Simulation summary

Measurements on BaGd2ZnO5 (Pnma) find a = 12.494, b = 5.774, c = 7.157 Å (diffraction, on the paper's own axes). At the HSEsol level, barium gadolinium zinc oxide (BaGd2ZnO5) (Pnma) shows a lattice constant a of 12.352 Å, a lattice constant b of 5.709 Å and a lattice constant c of 7.089 Å.
Experimentally, Nd2CuO4 (I4/mmm) has a = 3.934 Å (T', single crystal). According to HSEsol, T′-neodymium copper oxide has a lattice constant a of 3.914 Å and a lattice constant c of 12.117 Å.
When VCl3 (R-3) is measured, a = 6.045, c = 17.45 Å (hexagonal, 298 K). According to BEEF-vdW, vanadium trichloride (R-3) has a lattice constant a of 6.264 Å and a lattice constant c of 18.218 Å.
Measurements on LuAg2 (I4/mmm) find a = 3.628, c = 9.113 Å (MoSi2 type). At the optB88-vdW level, intermetallic LuAg2 (I4/mmm) shows a lattice constant a of 3.662 Å and a lattice constant c of 9.106 Å.
In experiments on Fe2P (P-62m), a = 5.868, c = 3.457 Å (powder X-ray diffraction). According to PBE+D3, hexagonal diiron phosphide has a lattice constant a of 5.740 Å and a lattice constant c of 3.396 Å.
Measurements on Nd2Te3 (Pnma) find a = 12.186, b = 4.387, c = 11.869 Å (153 K, diffraction, on the paper's own axes). According to r2SCAN+D4, dineodymium tritelluride (Pnma) has a lattice constant a of 12.309 Å, a lattice constant b of 4.419 Å and a lattice constant c of 12.018 Å.
Measurements on KF (Fm-3m) find a = 5.351 Å (rock salt). At the DFT-PBEsol level, carobbiite (potassium fluoride) shows a lattice constant a of 5.304 Å.
In experiments on Ag2GeS3 (Cmc21), a = 11.79, b = 7.075, c = 6.342 Å (powder XRD refinement, on the paper's own axes). At the BLYP level, Ag2GeS3 (Cmc21) shows a lattice constant a of 12.300 Å, a lattice constant b of 7.209 Å and a lattice constant c of 6.704 Å.
Experimentally, BaMnF4 (Cmc21) has a = 4.219, b = 15.098, c = 6.001 Å (245 K, diffraction, on the paper's own axes). At the HSEsol level, BaMnF4 (Cmc21) shows a lattice constant a of 4.186 Å, a lattice constant b of 15.039 Å and a lattice constant c of 5.921 Å.
Measurements on Tl3PS4 (Pnma) find a = 8.733, b = 10.849, c = 8.959 Å (diffraction, on the paper's own axes). According to BLYP, Tl3PS4 (Pnma) (remark: it relaxed far from the starting structure) has a lattice constant a of 9.781 Å, a lattice constant b of 11.824 Å and a lattice constant c of 9.550 Å.
In the lab, LuVO4 (I41/amd) shows a = 7, c = 6.21 Å (ZrSiO4 type). According to PBE+D3, zircon-type lutetium vanadate (I4_1/amd) has a lattice constant a of 7.041 Å and a lattice constant c of 6.232 Å.
Measurements on Bi12GeO20 (I23) find a = 10.146 Å (body-centred cubic). According to HSE06+D3, sillenite Bi12GeO20 has a lattice constant a of 10.036 Å.
According to BLYP, potassium blue bronze (K3Mo10O30) has a lattice constant a of 19.565 Å, a lattice constant b of 7.624 Å, a lattice constant c of 10.551 Å and a cell angle β of 121.04 degrees.
At the r2SCAN-L level, copper monofluoride (F-43m) shows a lattice constant a of 4.792 Å.
When PtS2 (P-3m1) is measured, a = 3.54, c = 5.02 Å (CdI2 type (C6)). At the LAK level, 1T-platinum disulphide shows a lattice constant a of 3.581 Å and a lattice constant c of 5.613 Å.
As measured, NiCO3 (R-3c) has a = 4.598, c = 14.723 Å (calcite type, 299 K, X-ray diffraction). According to BLYP, gaspéite (nickelous carbonate) has a lattice constant a of 4.682 Å and a lattice constant c of 15.136 Å.